Simulation summary

Crystal & Space group & Case & Functional & Computed min. direct gap [eV] & experiment \\
\hline
NaSbO$_2$ & C2/c & - & r²SCAN & 1.760 & - \\
TiMgO$_3$ & C2/m & (100) facet, 6.3 Å thick film & PBE+U & 4.360 & bulk TiMgO3 (geikielite, R-3): band gap 3.7 eV \\
2H-GaP & - & - & HSE06@PBE & 2.160 & GaP (P63mc): band gap 2.19 eV (nanostructure, film, 10 K, photoluminescence excitation) \\
ordered In$_{0.5}$Ga$_{0.5}$Se & P6$_3$mc & isolated sheet, 4L & optB88-vdW & 0.658 & - \\
B1 AgCl & - & (001) facet, 21.8 Å thick film & PW91 & 2.279 & bulk AgCl (Fm-3m): smallest direct gap 5.1 eV (roughly, at an unstated temperature, from the absorption edge) \\
rock-salt SnSe & - & (001) facet, 6.0 Å thick film & HSE06 & 1.145 & bulk SnSe (orthorhombic layered Pmcn, Pnma): smallest direct gap 1.05 eV (300 K, polarised white-light reflection/transmission) \\
rock-salt GaN & Fm-3m & (001) surface, 12.7 Å film & r²SCAN & 2.227 & bulk GaN (P63mc): band gap 3.5 eV (bulk) \\
BP & P63/mmc & sheet, 2 layers & HSE06 & 0.838 & BP (F-43m): smallest direct gap 4.25 eV (film, photo- and electroreflectance) \\
β-V$_2$O$_5$ & - & - & HSEsol & 3.031 & V2O5 (Pmmn): smallest direct gap 2.3 eV (powder, diffuse reflectance) \\
W2MoS4Se2 & Cm & sheet, 1 layer & HSE06@PBE & 2.166 & - \\
6H-ZnS & - & (10-10) facet, 10.8 Å thick film & HSE06@PBE & 2.242 & bulk ZnS (6H, P63mc): band gap 3.84 eV \\
LaOF & F-43m & (110) facet, 4.1 Å thick film & HSE06@PBE & 5.730 & - \\
Si & - & (111) facet, film thickness: 6.3 Å, termination: H & HSE06@PBE & 2.722 & bulk Si (Fd-3m): smallest direct gap 3.37 eV (0 K, at Gamma point) \\
ZnTe & - & (10-10) surface slab, ~11 Å thick & HSE06 & 2.578 & - \\
Al$_2$B$_3$N$_5$ & C2 & (100) facet, 12.5 Å thick film & PBEsol & 3.566 & - \\
W$_3$S$_4$Se$_2$ & Cm & isolated sheet, 1-layer slab & PBE+D3(BJ) & 1.854 & - \\